{"formula": "Ba4SeS5", "sg": "Cm", "xc": "OFR2", "mean atomic volume [A^3/atom]": 28.9}
{"formula": "Sr2AsCl", "sg": "R-3m", "case": "+2% biaxial strain in the (0001) plane", "xc": "LDA", "mean atomic volume [A^3/atom]": 29.2}
{"formula": "SrCaZrPbO6", "sg": "R3", "xc": "r2SCAN+rVV10", "mean atomic volume [A^3/atom]": 13.9}
{"formula": "Zn2PS4", "sg": "I-42m", "xc": "r2SCAN+D3(BJ)-ATM", "mean atomic volume [A^3/atom]": 20.1}
{"formula": "HfTi2N2", "sg": "Immm", "case": "at 2.5 GPa", "xc": "r²SCAN", "mean atomic volume [A^3/atom]": 12.2}
{"formula": "Zn2Sc2Zr", "sg": "I4/mmm", "xc": "HSE", "mean atomic volume [A^3/atom]": 20.2}
{"formula": "Ti2PdN", "sg": "R3m", "xc": "HSE", "mean atomic volume [A^3/atom]": 12.5}
{"formula": "Pt3TeSSe4", "sg": "P3m1", "case": "+1% biaxial strain in the (0001) plane", "xc": "r2SCAN+D3(BJ)", "mean atomic volume [A^3/atom]": 21.1}
{"formula": "Y2AgGa", "sg": "Amm2", "xc": "HSE03", "mean atomic volume [A^3/atom]": 24.5}
{"formula": "MgPt2In", "sg": "I4/mmm", "case": "-3% biaxial strain in the (001) plane", "xc": "SevenNet-l3i5 (machine-learned potential)", "mean atomic volume [A^3/atom]": 16.4}
{"formula": "Ca2LaBiO6", "sg": "C2/m", "xc": "MACE-MPA-0 (machine-learned potential)", "mean atomic volume [A^3/atom]": 15.6}
{"formula": "Cs2ZnCl4F", "sg": "P4/mmm", "xc": "HSE03", "mean atomic volume [A^3/atom]": 31.9}
{"formula": "MoGeC2", "sg": "P3m1", "xc": "MS1", "mean atomic volume [A^3/atom]": 12.3}
{"formula": "Ca2RuNiGe2", "sg": "P-4m2", "xc": "AM05", "mean atomic volume [A^3/atom]": 19.3}
{"formula": "Cs2KNaOAt2", "sg": "Immm", "xc": "PET-MAD-S 1.6 (machine-learned potential)", "mean atomic volume [A^3/atom]": 41.0}
{"formula": "ordered Mg0.5Zn0.5Se", "sg": "P3m1", "case": "at 3 GPa", "xc": "r²SCAN", "mean atomic volume [A^3/atom]": 23.3}
{"formula": "PbSnO3", "sg": "Cmcm", "expt.": "PbSnO3 (Fd-3m): volume 15.39 Å³/atom (diffraction)", "xc": "SevenNet-0 (machine-learned potential)", "mean atomic volume [A^3/atom]": 14.7}
{"formula": "ordered Si2.5Ge1.5C", "sg": "R3m", "case": "at 4 GPa", "xc": "optPBE-vdW", "mean atomic volume [A^3/atom]": 16.4}
{"formula": "Cu2Ga2SSe3", "sg": "C2", "xc": "GGA-PBEsol", "mean atomic volume [A^3/atom]": 20.6}
{"formula": "BaPdInZn2", "sg": "I4mm", "xc": "SG4", "mean atomic volume [A^3/atom]": 22.9}
{"formula": "tetragonal KNbO3", "case": "+1% uniaxial strain along [001]", "expt.": "unstrained KNbO3 (P4mm): volume 12.98 Å³/atom (diffraction)", "xc": "GGA-PBEsol", "mean atomic volume [A^3/atom]": 12.9}
{"formula": "NiAsTe", "sg": "Pmn21", "xc": "SevenNet-l3i5 (machine-learned potential)", "mean atomic volume [A^3/atom]": 19.5}
{"formula": "CuNb2S5O", "sg": "P1", "xc": "r2SCAN+rVV10", "mean atomic volume [A^3/atom]": 20.8}
{"formula": "ordered HgS0.75Se0.25", "sg": "R3m", "xc": "r²SCAN", "mean atomic volume [A^3/atom]": 26.9}
{"formula": "Ag2CdSnTe4", "sg": "I-42m", "xc": "GGA-PBEsol", "mean atomic volume [A^3/atom]": 32.8}
{"formula": "Cs2HgClBr3", "sg": "Immm", "case": "+1% biaxial strain in the (100) plane", "xc": "r²SCAN", "mean atomic volume [A^3/atom]": 39.4}
{"formula": "HfCuGeSi", "sg": "P4/nmm", "xc": "r²SCAN", "mean atomic volume [A^3/atom]": 15.6}
{"formula": "ordered CdSe0.8Te0.2", "sg": "R-3m", "xc": "GGA-PBEsol", "mean atomic volume [A^3/atom]": 23.2}
{"formula": "CaY2AlO", "sg": "P4/mmm", "xc": "r²SCAN", "mean atomic volume [A^3/atom]": 21.3}
{"formula": "AgBiF4", "sg": "I41/amd", "xc": "HSE", "mean atomic volume [A^3/atom]": 15.5}
{"formula": "RuO2", "sg": "P42/mnm", "case": "+1.5% uniaxial strain along [100]", "expt.": "unstrained RuO2 (P42/mnm): volume 10.46 Å³/atom (diffraction)", "xc": "AM05", "mean atomic volume [A^3/atom]": 10.3}
{"formula": "TiTe", "sg": "Pnma", "expt.": "TiTe (P63/mmc): volume 20.34 Å³/atom (diffraction)", "xc": "GGA-PBEsol", "mean atomic volume [A^3/atom]": 20.6}